DFT results

ZnCd₄Se₂S₃ (C2) by r²SCAN -> heat of formation -0.8 eV atom⁻¹
orthorhombic SiSe2 (Ibam) by rev-vdW-DF2 -> heat of formation -0.4 eV atom⁻¹ [lab value: formation enthalpy -180 kJ/mol (298 K, thermochemical tables)]